formula & symmetry & case & theory & remark & result & experiment \\
\hline
ScMgNO & Pmma & - & vdW-DF3-opt2 & - & hole eff. mass (directional harmonic avg.) 0.566 m₀ & - \\
ordered Ga0.4Al0.6As0.8P0.2 & R3m & - & HISS & - & computed minimum direct energy gap 2.482 eV & - \\
HfTi2FeOs2Al6 & Imm2 & - & DFT (PBEsol) & - & K0 175 GPa & - \\
CoFe2 & Fd-3m & on the lattice of Fe2Pd & HSE06 hybrid DFT & doubtful & min. optical phonon freq. at Γ (imag. as negative) -186.2 cm-1 & - \\
ordered NaMgAs0.5Sb0.5 & P4mm & - & optPBE-vdW & - & θD from the mean sound velocity 271.0 K & - \\
RhLi3O4 & Cmmm & +2% biaxial strain in the (010) plane & DFT (PBEsol) & - & highest Γ-point phonon frequency of the simulation cell 662.8 cm-1; largest single-site spin moment (m_max) 0.838 μB; total energy per atom referenced to zero strain 3.522 meV atom⁻¹; mean in-plane stress (negative in compression) 3.121 GPa & - \\
zinc-blende HgSe & - & - & optB88-vdW & - & mean atomic volume 29.4 Å³ per atom & volume 27.98 Å³/atom (diffraction) \\
PtPdH6 & R-3 & -0.8% biaxial strain in the (10-10) plane & TM & - & mean atomic volume 7.8 Å³ per atom & - \\
V2NbN & C2/m & - & PET-OMat-S (machine-learned potential) & - & min. optical phonon freq. at Γ (imag. as negative) 189.4 cm-1 & - \\
Ba4PtPd & C2/m & - & PET-OMat-S (machine-learned potential) & without LO-TO splitting & highest-frequency Γ mode without LO–TO splitting 101 cm-1 & - \\
cubic MoBaO3 & - & +0.5% uniaxial strain along [001] & DFT (PBEsol) & - & min. optical phonon freq. at Γ (imag. as negative) 137.9 cm-1 & - \\
V2Mg3O8 & R-3m & - & HSE06 hybrid DFT & - & computed electronic band gap 4.98 eV & V2Mg3O8 (Cmce): optical gap 3.85 eV (fundamental absorption boundary, optical absorption) \\
AlNiCoNb & F-43m & at 1.5 GPa & mBEEF & - & density of states within about 0.2 eV of the Fermi energy 0.638 states/eV per atom; Fermi-surface average of vF 3.098 10⁵ m/s; spin polarization near the Fermi level -49.28 %; largest single-site spin moment (m_max) 1.455 μB & - \\
corundum V2O3 & R-3c & - & mBEEF & - & density of states within about 0.2 eV of the Fermi energy 0.582 states/eV per atom; spin polarization near the Fermi level 99.97 %; largest single-site spin moment (m_max) 1.958 μB & ordered moment 1.2 μB (for V) \\
SnAg5Sb & P4/mmm & - & HSE06 hybrid DFT & - & mean atomic volume 21.1 Å³ per atom & - \\
AgPdY2 & P4/mmm & - & DFT (PBEsol) & - & length of lattice vector a 3.505 Å; cell length c 7.123 Å; calculated density 7.443 g/cc; avg. NN distance rNN 3.026 Å & - \\
Pb2SSe & I41/amd & at 3 GPa & r2SCAN-L & - & mean atomic volume 26.8 Å³ per atom & - \\
CsTlZrBr6 & R3 & - & r2SCAN+rVV10 & - & mean atomic volume 33.3 Å³ per atom & - \\
A15 Mo3Sn & Pm-3n & - & MACE-MPA-0 (machine-learned potential) & - & enthalpy of formation 0.04 eV atom⁻¹ & - \\
VAl2 & P6/mmm & - & HSE06 hybrid DFT & - & density of states within about 0.2 eV of the Fermi energy 0.687 states/eV per atom; Fermi-surface average of vF 2.790 10⁵ m/s & - \\
In7N2P4As & R3m & - & PET-OMat-S (machine-learned potential) & - & enthalpy of formation -0.02 eV atom⁻¹ & - \\
SOF2 & P1 & - & AFQMC & - & cohesive energy (E_coh) 3.400 eV atom⁻¹ & - \\
InAgSTe & I212121 & - & DFT (PBEsol) & - & enthalpy of formation -0.30 eV atom⁻¹ & - \\
ZrHf2S6 & Cm & +2% uniaxial strain along [100] & vdW-DF & - & computed electronic band gap 0.97 eV & - \\
Zn3BeS2Se2 & Amm2 & - & PBEsol+D3(BJ) & doubtful: it includes the strain energy of another functional's geometry & enthalpy of formation -0.76 eV atom⁻¹ & - \\
AlNb & P21/m & - & PET-OMAD-S (machine-learned potential) & - & arithmetic mean of the Voigt and Reuss shear moduli 59.40 GPa; Hill-averaged Young's modulus 155.8 GPa; ν_VRH 0.312; longitudinal sound velocity vl (polycrystalline) 5.988 km/s; polycrystalline transverse sound velocity 3.131 km/s; θD from the mean sound velocity 410.2 K & - \\
Cd2SiO4 & I-42d & - & r2SCAN meta-GGA & without LO-TO splitting & highest-frequency Γ mode without LO–TO splitting 914 cm-1 & - \\
KGeSb & R3m & - & DFT (PBEsol) & - & θD from the mean sound velocity 221.0 K & - \\
AgCu & Fd-3m & - & WC & - & computed electronic band gap 0.00 eV & - \\
Pd5Mg & Cmmm & +1.2% biaxial strain in the (001) plane & r2SCAN+SOC & - & computed electronic band gap 0.00 eV & - \\
FrAgS & Cmcm & - & r2SCAN meta-GGA & - & calculated density 5.185 g/cc; avg. NN distance rNN 2.768 Å; length of lattice vector a 5.286 Å; unit-cell parameter b 15.80 Å; cell length c 5.566 Å; average distance from the Ag site to its 2 nearest neighbors 2.374 Å & - \\
MgSr2Ba & Fm-3m & - & HSE06 hybrid DFT & - & K0 13 GPa & - \\